Formula, Symmetry, Case, Functional, Remark, Result, observed
AlIn₂P₃, P3m1, "neutral interstitial indium, 24 atoms per supercell", PBEsol, doubtful, total magnetization of the cell 0.220 Bohr magnetons; largest on-site spin moment 0.011 Bohr magnetons, -
AlInP₂, P3m1, "neutral aluminum vacancy, 36 atoms per supercell", r2SCAN, "doubtful: the moment doesn't fit the electron count, so bands are partly filled on this k-mesh", total magnetization of the cell 1.487 Bohr magnetons; largest on-site spin moment 0.170 Bohr magnetons, -
GaAl2AsP2, Imm2, -, PBE, -, K0 75 GPa, -
IrPtGeSi, Pmn21, -, optB88-vdW, -, computed energy band gap 0.00 eV, -
PdAuSn8, C222, "(010) surface, 5.8 Å film", PBE, -, vacuum work function 4.20 eV, -
Ga₃P₂As, Imm2, -, PBE, -, E_f -0.39 eV per atom, -
InZnNiLu, F-43m, -, PET-OMat-S (machine-learned potential), -, longitudinal sound velocity vl (polycrystalline) 3.714 km/s; vt (polycrystal) 1.851 km/s; elastic Debye temperature θD 237.6 K, -
AlGaO₃, R32, -, LDA, -, mean atomic volume 9.1 Å^3/atom, -
4H-GaSe, -, "isolated sheet, 2 ML", PBE0@PBE, -, electron affinity 3.19 eV, GaSe (phase not stated): electron affinity = 3.35 eV
rutile TiO2, P42/mnm, "(100) surface, 11.6 Å film", WC, doubtful: it includes the strain energy of another functional's geometry, surface formation energy 0.91 J/m^2, "TiO2 (rutile, P42/mnm): mean surface energy = 2.2 J/m² (anhydrous surface)"
(11-20)-oriented Sn₃Si surface, P3m1, H-terminated 8.8 Å slab, PBE+D3(BJ), -, ionization potential (IP) 4.67 eV, -
MnPtSb, F-43m, "neutral Pt vacancy, 24-atom cell", PBE, -, N(E) within ~0.4 eV of EF 0.349 states/eV per atom; spin polarization near the Fermi level 48.97 %; total magnetization of the cell 32.45 Bohr magnetons; largest on-site spin moment 3.925 Bohr magnetons, -
BiLa₄Sb₃, Pm-3m, "neutral lanthanum vacancy (next to 6 Sb), 32 atoms per supercell", r2SCAN, -, average outward relaxation of the first-neighbor shell around the defect 0.054 Å; maximum change in position of a host atom 0.054 Å, -
millerite (NiS), -, "(11-20)-oriented surface, film thickness 4.7 Å", optB86b-vdW, doubtful: it includes the strain energy of another functional's geometry, surface formation energy 0.97 J/m^2, -
CuAgAs₂S₂, Pmn2₁, "neutral antisite copper on the sulfur sublattice (next to 3 Ag and 1 As), vs. pure elements, 24 atoms/cell", PBEsol, doubtful: it includes the strain energy of another functional's geometry, E_form 2.62 eV, -
Zr₄N₄Cl₃Br, -, "neutral chlorine vacancy (site 1 of 2) in a sheet, 36 atoms per supercell", r²SCAN+D3(BJ), -, ionization potential (IP) 4.62 eV, -
ZnHg₂Cd₅Se₈, Cm, "iodine on the selenium site (site 2 of 8), 12.5% I substitution", r²SCAN+D4, -, computed maximum bandgap in the neighbourhood of the Fermi energy 0.762 eV; computed E_LUMO − E_HOMO 0.000 eV, -
Cu2TlSe2, I4/mmm, "(100) surface, 7.6 Å film", PBE, -, vacuum work function 4.96 eV, -
TiSiC2, P3m1, -, PBE, -, elastic Debye temperature θD 687.3 K, -
Ga2Al2GeO8, C2/m, "neutral O vacancy (next to 1 Ga and 2 Ge), 26-atom cell, from the pure elements", MACE-MPA-0 (machine-learned potential), -, E_form 4.65 eV, -
(10-10)-oriented VGaC₂ surface, P6₃mc, film thickness 5.7 Å, PBE, -, electron affinity 4.65 eV, -
VNb, Cmmm, -, SevenNet-l3i5 (machine-learned potential), doubtful: it relaxed to a cell whose proportions differ from the given one's by over 8%, E_f 0.07 eV per atom, -
GaB₄P₅, Cm, "neutral antisite phosphorus on the boron sublattice (site 4 of 4), 30 atoms per supercell", PBEsol, -, average outward relaxation of the first-neighbor shell around the defect 0.228 Å; maximum change in position of a host atom 0.245 Å, -
Ta3GeSi5, C2, "(001) surface, 19.9 Å film", PET-OMat-S (machine-learned potential), -, surface formation energy 2.01 J/m^2, -
VTiSi₄, P2/c, "neutral titanium vacancy, vs. pure elements, 24 atoms/cell", PBEsol, doubtful: it includes the strain energy of another functional's geometry, E_form 3.28 eV, -
(110)-oriented Cd₂LaCa surface, Fm-3m, film thickness 8.1 Å, r2SCAN, -, vacuum work function 3.27 eV, -
(100)-oriented WGeSi surface, I4mm, film thickness 6.5 Å, PBEsol, -, N(E) within ~0.2 eV of EF 0.737 states/eV per atom, -
SnTiSe₄, Imma, -, PBE, -, computed energy band gap 0.00 eV, -
Zn₃CdS₄, P3m1, "gallium on the cadmium site, site fraction 1/4", r²SCAN+D3(BJ), -, computed maximum bandgap in the neighbourhood of the Fermi energy 1.968 eV; computed E_LUMO − E_HOMO 0.000 eV, "Cd0.25Zn0.75S (alloy, P63mc): band gap = 3.2 eV (film, optical absorption)"
(001)-oriented PdSr₂O₃ surface, Immm, film thickness 6.4 Å, r2SCAN, -, surface formation energy 0.74 J/m^2, -
GaIn₂YN₄, Cm, -, SevenNet-l3i5 (machine-learned potential), -, mean atomic volume 15.5 Å^3/atom, -
CrSiTe₃, R-3, "isolated sheet, 2 ML", LDA, -, largest on-site spin moment 2.850 Bohr magnetons, -